Simulation summary

Calculations on Sc₁₈O₄N₁₃H (P4/mmm) with r²SCAN yield a calculated density of 4.32 g/cm³, an energy relative to competing phases of 24 meV/atom, an E_coh per atom of 6.49 eV/atom and a Fermi-level density of states of 0.25 per eV per atom. Calculations on GaAl₄As₅ (R3m) with HSE yield a computed smallest direct band-gap energy E_g,dir of 2.14 eV. With r²SCAN, we obtain for BiGaO₃(0001) (R3c) a surface energy γ of 1.04 J/m^2. With r²SCAN, we obtain for Ho₃OsO₇ (C222₁) a calculated density of 9.39 g/cm³ and an energy relative to competing phases of -17 meV/atom. With r²SCAN, we obtain for Hf₂PbC MAX phase a net magnetic moment μ of 0.00 μB per atom. Calculations on V₃B₈(001) (C2/m) with GGA-PBEsol yield a surface energy γ of 2.85 J/m^2. With r²SCAN+rVV10, we obtain for HgZnGeS₄ (I4̄) a B_0 of 47 GPa. Calculations on rock-salt MgO with r²SCAN yield a direction-averaged CLTE at 300 K (full QHA with r2SCAN) of 11.2 ×10⁻⁶ K⁻¹ and a percentage of the positive CTE contribution offset by negative-Grüneisen modes at 300 K (r2SCAN) of 0.00 %. When it is measured, the linear thermal expansion coefficient is 10.5 10⁻⁶/K (300 K, handbook value). With r²SCAN, we obtain for Tb4Ga2O9 (P21/c) a calculated density of 7.17 g/cm³ and an energy relative to competing phases of 32 meV/atom. Calculations on KBaSb(111) (F4̄3m) with r²SCAN (remark: may be polar) yield a surface energy γ of 0.32 J/m^2. With r²SCAN+rVV10, harmonic, we obtain for NaBaP (P6̄2m) (element: Ba) a single-axis r.m.s. atomic displacement √⟨u²⟩ of Ba at T = 298 K (r2SCAN with van der Waals correction) of 0.108 Å. Calculations on the (10-11) surface of La6Ni6P16S (R3m) (no spin) with r²SCAN yield a surface energy γ of 1.08 J/m^2. Calculations on C₂H₂B₃N₃ (R3m) with a fit to the RPA's screening (on r²SCAN's bands) yield an inverse screening radius of 1.42 Å⁻¹. With r²SCAN, we obtain for YTaPt₂Sn₂(111) (I4̄2d) (remark: may be polar) a surface energy γ of 1.77 J/m^2. With r²SCAN, we obtain for CaAlSi₄ (R3̄m) (remark: only rough, in a semimetal) an intermediate-to-maximum principal plasma frequency ratio of 0.96. With r²SCAN, we obtain for Ti₄SiN₃(202̄3) (P6₃/mmc) a surface energy γ of 2.02 J/m^2.